Simulation summary

Compound; Symmetry; System; Functional; Remark; Result; measured
Y2SrF8; No. 123; F(i)^{×} center, 33-atom cell, from the pure elements; DFT-HSE06; doubtful: it includes the strain energy of another functional's geometry; energy of formation 1.19 eV; -
Ag2AlF5; -; (010) film, about 14 Å thick (on the ordered crystal's own axes), with Br for the outermost F; DFT-PBEsol; -; electron affinity χ 5.84 eV; -
ScSe; P63/mmc; -; PET-MAD-S 1.6 (machine-learned potential); -; V/N 20.7 Å³/atom; ScSe (Fm-3m): volume 20.09 Å³/atom (diffraction)
ordered Ga0.75Al0.25Sb; No. 38; -; DFT-PBEsol; -; enthalpy of formation -0.13 eV/atom; -
CaBi2O4; C2/m; (001) surface, 6.1 Å film; DFT-PBEsol; -; electron affinity χ 3.28 eV; -
Sn2CuCo; No. 164; -; DFT (LDA); -; "electronic density of states near the Fermi level (within about 0.2 eV) 0.663 states/eV per atom; average Fermi velocity 5.371 10⁵ m/s"; -
NbTi4ZrN6; No. 156; Va(N)^{×} center (site 4 of 6), 48-atom cell; DFT-r2SCAN; doubtful: the cells may differ in a second way, such as a distortion that only some of them made, so their differences needn't come from the stated change; max. displacement of host atoms 0.128 Å; -
Bi2MgBa2; No. 72; -; vdW-DF2; -; electron effective mass m* 0.41 m_0; -